Benchmark for C10H9NO2 (P21)

Volume
- calculated, BEEF-vdW: 10.51 Å³/atom
- calculated, rVV10: 9.405 Å³/atom
- calculated, PET-OMAD-S+D3(BJ) (machine-learned potential): 9.305 Å³/atom
- calculated, r2SCAN+D3(BJ): 9.435 Å³/atom
- expt.: 9.85 Å³/atom (294 K, diffraction)